MnS [R-3m] was studied in r2SCAN, where its computed maximum gap around the Fermi energy equals 1.677 eV and its computed HOMO-LUMO energy gap ΔEHL equals 1.677 eV.

Within PW91+SOC, CaMg4Hf [P-6m2] is found to have a near-Fermi-level density of states (DOS, window half-width ≈ 0.4 eV) of 0.959 states/eV per atom.

The (100) surface of Mg3SSe2 [I-4m2] (4.1 Å film) was studied in PBEsol, where its surface energy σ equals 0.46 J/m^2.

Within r2SCAN, Ti4CN3 [C2/m] (remark: doubtful: it includes the strain energy of another functional's geometry) is found to have a heat of formation of -1.77 eV/atom.

Within r2SCAN, HfSiC2 [R3m] (remark: doubtful) is found to have a heat of formation of -0.17 eV/atom.

Ir2PdNiSi2Ge2 [Pm] was studied in PBE (remark: doubtful: it includes the strain energy of another functional's geometry), where its enthalpy of mixing ΔH_mix from the Pm end members Ir2PdNiSi4 and Ir2PdNiGe4 equals 41.37 meV/atom.

Within PBEsol, the (100) face of TiNiGe2 [Pmn21] (7.7 Å film) is found to have an avg. NN distance rNN of 2.449 Å, a slab thickness between the outermost nuclei of 6.157 Å and a shortest interatomic contact of 2.337 Å.

Within PBE0@PBE, the (001) surface of alpha-cristobalite GeO2 [P41212] (9.0 Å film) is found to have an ionisation energy of 9.88 eV.

The (110) surface of Tl2WCl6 [Fm-3m] (14.2 Å film) was studied in PBE, where its avg. NN distance rNN equals 2.596 Å, its slab thickness between the outermost nuclei equals 13.88 Å and its shortest interatomic contact equals 2.356 Å.

Within PBE, copper selenate [Cmcm] is found to have a highest spin magnetic moment among all atomic sites of 0.775 Bohr magnetons. Experiment gives CuSeO4 (Pnma) an ordered moment of 0.9 μB (for Cu, give or take 0.1, at 7.2 K, by neutron diffraction, on a powder).

The (110) face of silica [C2221] (13.1 Å film) was studied in r2SCAN, where its ionisation energy equals 7.15 eV. In the lab, SiO2 (amorphous) shows an ionisation energy of 9.4 eV.

Within r2SCAN, LaYNb2O8 [P2] is found to have a density ρ of 5.767 g cm⁻³, an avg. NN distance rNN of 1.982 Å, a unit-cell parameter a of 5.197 Å, a lattice constant b of 5.575 Å, a cell parameter along the c axis of 5.410 Å and a conventional unit cell angle β of 95.85 deg.

Within r2SCAN+D3(BJ)-ATM, a neutral vacant oxygen site (site 4 of 4) in ordered Ge0.75Si0.25O2 [P2/m] (48-atom cell, from the pure elements) (remark: doubtful: it includes the strain energy of another functional's geometry) is found to have a formation energy of 5.04 eV.

Within PBE, zinc metasilicate [C2/m] is found to have a unit-cell parameter a of 17.50 Å, a lattice constant b of 2.900 Å and a cell parameter along the c axis of 5.442 Å.

Within PBEsol, the (100) face of In5Sb4Bi [Imm2] (7.0 Å film) is found to have an avg. NN distance rNN of 2.833 Å, a slab thickness between the outermost nuclei of 5.335 Å and a shortest interatomic contact of 2.814 Å.

Within PBE, the (10-10) face of hexagonal rhenium diboride (5.0 Å film) is found to have a surface energy σ of 3.05 J/m^2.